compound & symmetry & functional & remark & result & measured \\
\hline
cubic Sc$_{2}$O$_{3}$ & No. 206 & revPBE+D3 & - & a 9.825 Å & a = 9.85 Å (bixbyite) \\
C15 V$_{2}$Ta & No. 227 & rVV10 & - & elastic stiffness coefficient c$_{33}$ 260 GPa; elastic stiffness coefficient c$_{44}$ 32.2 GPa; elastic stiffness coefficient c$_{66}$ 32.2 GPa & - \\
FeB-type TiSi & No. 62 & OFR2 & - & a 6.483 Å; cell length b 3.626 Å; c-axis lattice parameter 4.971 Å & a = 6.55, b = 3.64, c = 4.99 Å (published cell of synthetic TiSi, on the paper's own axes) \\
gamma-Ni$_{31}$Si$_{12}$ & - & MS2 & - & magnetic moment per atom 0.00 μ_B/atom & - \\
Pb$_{3}$B$_{3}$O$_{10}$N & No. 62 & r2SCANh & - & computed direct gap E$_{g}$^dir 4.41 eV & - \\
MoI2 & Cmce & AM05 & it relaxed far from the starting structure & magnetic moment per atom 0.00 μ_B/atom & - \\
L10 HgPt & - & AM05 & - & a 2.974 Å; c-axis lattice parameter 3.863 Å & a = 2.971, c = 3.825 Å (diffraction) \\
Ba3V2O8 & R-3m & revTPSS & without LO-TO splitting & highest phonon wavenumber at q = 0 (without LO–TO splitting) 849 1/cm & - \\